Benchmark for defect chalcopyrite CdAl2Se4 (I-4)

Lattice constant c. Calculations give 10.74 Å with PBEsol and 10.76 Å with r2SCAN. In the lab it is 10.68 Å (defect chalcopyrite, 298 K).

Volume. Calculations give 27.06 Å³/atom with LAK, 28.42 Å³/atom with Hartree-Fock, 26.2 Å³/atom with HSE06, 26.83 Å³/atom with PET-OMat-S (machine-learned potential), 26.85 Å³/atom with SevenNet-0 (machine-learned potential), 25.3 Å³/atom with PET-OMAD-S (machine-learned potential), 25.2 Å³/atom with SevenNet-0+D3(BJ) (machine-learned potential), 25.53 Å³/atom with r²SCAN+rVV10, 26.06 Å³/atom with r2SCAN, 24.1 Å³/atom with PET-OMAD-S+D3(BJ) (machine-learned potential), 25.99 Å³/atom with PET-MAD-S 1.6 (machine-learned potential), 25.26 Å³/atom with PBEsol, 26.75 Å³/atom with PBE and 24.32 Å³/atom with LDA. Measurements give 25.20 Å³/atom (diffraction).

Lattice constant a. Calculations give 5.743 Å with PBEsol and 5.821 Å with r2SCAN. Measurements give 5.747 Å (defect chalcopyrite, 298 K), 5.75 Å (tetragonal, chalcopyrite type), 5.735 Å (tetragonal, chalcopyrite type) and 5.73 Å (experimental value quoted from Landolt-Börnstein).

Density. Calculations give 4.36 g/cm³ with HSE06, 4.28 g/cm³ with PBE, 4.48 g/cm³ with r²SCAN+rVV10, 4.522 g/cm³ with PBEsol, 4.54 g/cm³ with HSEsol, 4.44 g/cm³ with rev-vdW-DF2 and 4.39 g/cm³ with r2SCAN. Measurements give 4.5 g/cm³ (defect chalcopyrite, 298 K).

Bulk modulus. Calculations give 41.12 GPa with LDA, 35.73 GPa with PET-OMAD-S (machine-learned potential), 36.63 GPa with PBEsol, 40 GPa with the RPA on the bulk modulus (on r²SCAN's orbitals), 39 GPa with r2SCAN and 41 GPa with r²SCAN+rVV10. Measurements give 52.1 GPa (tetragonal, chalcopyrite type, Birch-Murnaghan fit).

Band gap. Calculations give 3.56 eV with DD-RSH-CAM with spin-orbit coupling, 2.05 eV with SOGGA, 3.09 eV with HSE06, 3.69 eV with TASK, 2.03 eV with PBEsol, 2.65 eV with r2SCAN, 3.67 eV with DD-r²SCANH, 2.65 eV with r²SCAN+D3(BJ), 2.00 eV with PBE, 8.95 eV with Hartree-Fock, 3.71 eV with GW (G0W0@r²SCAN), 3.63 eV with GLLB-SC, 2.03 eV with LDA and 1.94 eV with vdW-DF3-opt2. In the lab it is 3.08 eV (13 K, optical energy gap) and 2.95 eV (single crystal, 295 K, transmittance and reflectance).